Calculated properties

| formula | space group | system | functional | remark | volume [Å^3/atom] | expt. |
|---|---|---|---|---|---|---|
| β-Ag$_{2}$Te | - | (010) biaxial strain, ε = +0.8% | PBE | - | 23.6 | unstrained Ag2Te (P21/c): volume = 22.58 Å³/atom (295 K, diffraction) |
| perovskite EuTiO$_{3}$ | Pm$\bar{3}$m | - | PET-OMat-S (machine-learned potential) | - | 12.2 | volume = 11.91 Å³/atom (diffraction) |
| CaMn$_{2}$Sb$_{2}$ | P$\bar{3}$m1 | - | PBE | - | 25.7 | - |
| MgCuPCl | I$\bar{4}$m2 | - | PBE | - | 18.9 | - |
| TaV$_{2}$MoSe$_{6}$ | R3 | - | PBE | doubtful | 20.4 | - |
| BaSrTi2O6 | I4mm | +2.4% biaxial strain in the (001) plane | PBE | - | 13.1 | - |
| SiO$_{2}$ | Pna2$_{1}$ | (001) biaxial strain, ε = -1.5% | Vashishta (force field) | - | 13.8 | unstrained SiO2 (P3221): volume = 12.58 Å³/atom (298 K, diffraction) |
| Pb$_{3}$Nb$_{2}$SnO$_{9}$ | Cm | - | PBEsol | - | 14.7 | - |
| MgZn$_{2}$O$_{3}$ | Imm2 | uniaxial strain ε = -2% along [010] | rigid-ion Morse (force field) | - | 11.7 | - |
| In2GaAlP4 | R3m | - | PBEsol | - | 22.8 | - |
| InGaNAs | R3m | (11$\bar{2}$0) biaxial strain, ε = +1% | PBEsol | - | 18.8 | - |
| Sn$_{2}$OF$_{5}$ | C2/m | - | SevenNet-l3i5 (machine-learned potential) | - | 15.1 | volume = 14.19 Å³/atom (293 K, diffraction) |
| Ta$_{2}$N$_{2}$PF | Pc | - | PBE+D3(BJ) | - | 13.4 | - |
| Mg$_{2}$SiMoO$_{7}$ | Cm | - | MACE-MPA-0 (machine-learned potential) | - | 12.4 | - |
| TiNbSi$_{4}$ | P2$_{1}$/m | - | PBEsol | - | 14.3 | - |
| rock-salt RbBr | Fm$\bar{3}$m | uniaxial strain ε = -3% along [001] | PBEsol | - | 39.5 | unstrained RbBr (Fm-3m): volume = 40.65 Å³/atom (diffraction) |
| AsI3 | R-3 | -0.8% uniaxial strain along [1-100] | rev-vdW-DF2 | - | 36.6 | unstrained AsI3 (R-3): volume = 40.19 Å³/atom (diffraction) |
| ordered Na$_{0.5}$Li$_{0.5}$TaS$_{3}$ | Cmmm | - | PBEsol | - | 19.7 | - |
| Pd$_{2}$Si | P6$_{3}$/mmc | 10 GPa | MACE-MPA-0 (machine-learned potential) | - | 13.7 | Pd2Si (P-62m) at ambient pressure: volume = 13.94 Å³/atom (diffraction) |
| rock-salt AgBr | Fm-3m | - | PBEsol | - | 22.8 | volume = 24.07 Å³/atom (diffraction) |
| HfRuPdSi$_{2}$ | I$\bar{4}$m2 | - | PET-OMat-S (machine-learned potential) | - | 15.6 | - |
| WTeCrO$_{9}$ | P3m1 | - | PBE | - | 13.3 | - |
| ScTlS$_{2}$ | P6$_{3}$/mmc | (10$\bar{1}$0) biaxial strain, ε = +2% | LDA | - | 21.9 | - |
| La$_{2}$PtAu | Amm2 | - | PBEsol | - | 25.4 | - |
| ordered In$_{0.5}$Al$_{0.5}$N | P3m1 | - | PBEsol | - | 12.9 | - |
| ordered Ge$_{0.5}$Si$_{0.5}$O$_{2}$ | I4$_{1}$md | uniaxial strain ε = +0.5% along [110] | MACE-MPA-0 (machine-learned potential) | - | 8.9 | - |
| ScB$_{5}$P$_{6}$ | P$\bar{6}$2m | 2 GPa | GFN1-xTB (tight binding) | - | 15.2 | - |
| KGeI$_{3}$ | Pm$\bar{3}$m | - | PET-OMAD-S (machine-learned potential) | - | 38.9 | - |
| Ba$_{2}$BiNbO$_{6}$ | Pmm2 | - | MACE-MPA-0 (machine-learned potential) | - | 18.2 | - |
| ordered Au$_{3}$Ga$_{0.5}$Al$_{0.5}$F$_{6}$ | R$\bar{3}$m | - | PBEsol | - | 13.9 | - |
| ordered HgS$_{0.5}$Se$_{0.5}$ | P3m1 | (0001) biaxial strain, ε = +2% | Stillinger-Weber (force field) | - | 27.1 | - |
| WMoCSi | Pmm2 | - | PET-OMAD-S (machine-learned potential) | - | 12.7 | - |